NbSe2 (P63/mmc): theory against experiment

Band gap: calculated: rVV10 0.00 eV; RPBE 0.00 eV; optB88-vdW 0.00 eV; DFT-PBEsol 0.00 eV; DFT-PBE 0.00 eV; DFT-r2SCAN 0.00 eV; PBE+D3(BJ) 0.00 eV; r2SCAN+SOC 0.00 eV; DFT-HSE06 0.00 eV; vdW-DF-cx 0.00 eV; GFN1-xTB (tight binding) 0.00 eV; PBEsol+DMFT 0.00 eV; SCAN+rVV10 0.00 eV; DFT (LDA) 0.00 eV | lab: 0 eV (a metal, no gap)
Lattice constant c: calculated: PBE+D3(BJ) 12.17 Å; DFT-r2SCAN 14.39 Å | lab: 12.554 Å (powder X-ray diffraction); 12.54 Å (X-ray diffraction); 12.542 Å (powder X-ray diffraction refinement)
Volume: calculated: PBE+D3(BJ) 20.59 Å³/atom; rev-vdW-DF2 24.27 Å³/atom; PET-OMAD-S (machine-learned potential) 24.19 Å³/atom; r2SCAN+D3(BJ)-ATM 22.57 Å³/atom; DFT-PBEsol 20.85 Å³/atom; r2SCAN+SOC 25.56 Å³/atom; SCAN+rVV10 24.13 Å³/atom; DFT-r2SCAN 25.59 Å³/atom; r2SCAN+rVV10 22.13 Å³/atom; optB88-vdW 22.57 Å³/atom; vdW-DF-cx 20.93 Å³/atom; DFT-HSE06 25.71 Å³/atom; GFN1-xTB (tight binding) 17.51 Å³/atom; DFT (LDA) 20.09 Å³/atom | lab: 21.44 Å³/atom (diffraction)
Bulk modulus: calculated: DFT-PBEsol 44 GPa | lab: 41 GPa
Density: calculated: DFT-r2SCAN 5.426 g/cm³; PBE+D3(BJ) 6.742 g/cm³; vdW-DF3-opt2 6.52 g/cm³; DFT-PBEsol 6.66 g/cm³; DFT (LDA) 6.91 g/cm³; vdW-DF-cx 6.63 g/cm³ | lab: 6.25 g/cm³; 6.3 g/cm³ (2H)
Plasma energy: calculated: DFT-r2SCAN 3.716 eV; PBE+D3(BJ) 3.245 eV; r2SCAN, from the optical spectrum 3.2 eV; DFT-PBEsol 3.959 eV | lab: 1.21 eV (along c, conductivity sum rule to 8); 2.71 eV (in the basal plane, conductivity sum rule to 8)
Lattice constant a: calculated: PBE+D3(BJ) 3.423 Å; DFT-r2SCAN 3.51 Å | lab: 3.445 Å (powder X-ray diffraction); 3.45 Å (hexagonal)